Task: estimate the PET-OMAD-S (machine-learned potential) result for ordered In0.5Al0.5As0.5P0.5 in Pmmn.
Answer: volume 19.2 Å^3/atom

Task: estimate the PET-OMAD-S (machine-learned potential) result for ordered Zn0.25Hg0.75S in Amm2.
Answer: volume 24.9 Å^3/atom

Q: What does DFT (PBEsol) give for LuCuCd in P63/mmc?
A: The volume is 19.1 Å^3/atom.

Q: What does PET-MAD-S 1.6 (machine-learned potential) give for Cs2SbF5 in Cmcm?
A: The volume is 21.2 Å^3/atom.

Task: estimate the HSEsol result for Sc6YBiO12 in R-3.
Answer: volume 12.6 Å^3/atom

Q: What does DFT (PBEsol) give for stannite Cu2ZnSnSe4 (-2.4% uniaxial strain along [110])?
A: The volume is 22.4 Å^3/atom.
As measured, unstrained Cu2ZnSnSe4 (I-42m) has a volume of 22.93 Å³/atom (diffraction).

Task: estimate the DFT (r2SCAN) result for 2H-AgGaO2.
Answer: volume 12.0 Å^3/atom
As measured, AgGaO2 (Pna21) has a volume of 13.59 Å³/atom (293 K, diffraction).

Task: estimate the HISS result for Ti2V3C4 in C2/m (at 8 GPa).
Answer: volume 9.6 Å^3/atom

Q: What does DFT (PBEsol) give for CdZn2SeTe2 in Imm2?
A: The volume is 27.9 Å^3/atom.

Q: What does hybrid DFT (HSE06) give for TiAuIn2 in P4/mmm?
A: The volume is 19.1 Å^3/atom.

Q: What does r²SCAN+D4 give for AuPS2 in Pm?
A: The volume is 22.1 Å^3/atom.

Q: What does HISS+SOC give for BaIrRhO6 in P312 (+0.5% uniaxial strain along [0001])?
A: The volume is 14.7 Å^3/atom.

Q: What does r²SCAN-L give for BAl2As3 in P3m1?
A: The volume is 19.9 Å^3/atom.

Task: estimate the DFT (r2SCAN) result for Ca2Au3Si in R-3m.
Answer: volume 20.0 Å^3/atom

Task: estimate the DFT (PBEsol) result for MgGe2Zn2O5 in R3m.
Answer: volume 13.4 Å^3/atom

Task: estimate the DFT (PBEsol) result for BaMgAu2Al2 in P-3m1.
Answer: volume 22.6 Å^3/atom

Task: estimate the r²SCAN+D3(BJ)-ATM+SOC result for BaSrAlGe in Amm2.
Answer: volume 33.0 Å^3/atom

Q: What does DFT (r2SCAN) give for ordered W0.5Mo0.5O2 in Cmmm (-0.75% uniaxial strain along [001])?
A: The volume is 10.9 Å^3/atom.

Q: What does DFT (PBEsol) give for HfSnO4 in C2/c (+0.75% biaxial strain in the (100) plane)?
A: The volume is 11.4 Å^3/atom.

Q: What does DFT (r2SCAN) give for Ba4N2HI in R-3m (+2.25% uniaxial strain along [0001])?
A: The volume is 28.3 Å^3/atom.

Task: estimate the BEEF-vdW result for HfTa3Pd2Si4 in Cm.
Answer: volume 15.6 Å^3/atom

Q: What does DFT (r2SCAN) give for InGa3Al2P6 in P3m1?
A: The volume is 21.2 Å^3/atom.

Q: What does PET-OMat-S (machine-learned potential) give for BaFe2Sb2 in I4/mmm (remark: not the ground state)?
A: The volume is 23.7 Å^3/atom.

Task: estimate the PET-OMat-S (machine-learned potential) result for Rb2ZrCl6 in R-3.
Answer: volume 31.7 Å^3/atom
When Rb2ZrCl6 (Fm-3m) is measured, the volume is 29.29 Å³/atom (diffraction).